First-principles data

wurtzite ZnS (space group P63mc) / DFT-PBEsol / volume 19.2 Å³ per atom; vs experiment: volume 19.81 Å³/atom (diffraction)
SrBi2O6 (space group P-31m), +1.5% uniaxial strain along [0001] / MACE-MPA-0 (machine-learned potential) / volume 17.0 Å³ per atom; vs experiment: unstrained SrBi2O6 (P-31m): volume 15.77 Å³/atom (diffraction)
Al3ScO6 (space group R-3) / SevenNet-0 (machine-learned potential) / vt (polycrystal) 5.231 km/s / θD from elastic constants 819.6 K
AlCoAg2 (space group P4/mmm), under 6 GPa / DFT (r2SCAN) / mean Fermi speed 3.388 10⁵ m/s
Sr3Au2 (space group R-3), +2.25% shear strain between [0001] and [11-20] / DFT-PBE / average distance from each atom to its closest neighbor 3.219 Å / shortest Au–neighbor distance in the first coordination shell 3.169 Å / largest Au–ligand distance in the first coordination shell 3.683 Å
BiSbSeTe2 (space group P21/m), uniaxially strained by -2.4% along [100] / PBE+D3(BJ) / volume 30.5 Å³ per atom
WSnO5 (space group C2) / DFT (r2SCAN) / volume 11.9 Å³ per atom
Mo2WNbGe8 (space group Pmmm) / DFT (LDA) (remark: doubtful: it includes the strain energy of another functional's geometry) / ΔEf -0.22 eV per atom
AuLiO (space group Cmme) / DFT-PBEsol / me* 0.48 m0
AlZrHfN3 (space group P3m1) / SevenNet-l3i5 (machine-learned potential) / volume 10.9 Å³ per atom
Ba2SrZr3O9 (space group P-3m1) / MACE-MPA-0 (machine-learned potential) / modulus of rigidity (Hill average) 84.46 GPa / VRH-averaged elastic modulus E 213.7 GPa / C11 261.8 GPa / C12 91.72 GPa / C13 101.9 GPa / C33 249.8 GPa
Cd2PI (space group P3m1), under biaxial strain of -2.4% in the (0001) plane / rev-vdW-DF2 / volume 30.8 Å³ per atom
Sr2VSi2O8 (space group P4bm) / DFT (r2SCAN) / largest on-site spin moment 1.020 μB
Nb2ZrHf2N5 (space group R-3m), under biaxial strain of +2% in the (0001) plane / DFT-PBE / theoretical band gap Eg 0.00 eV
WSbBi (space group Pmn21) / PET-OMAD-S (machine-learned potential) (remark: doubtful: it relaxed to a cell whose proportions differ from the given one's by over 8%) / volume 23.8 Å³ per atom
Cu3Au-type Cu3Pd / WC+SOC / DOS near EF (about ±0.2 eV) 0.381 states/eV per atom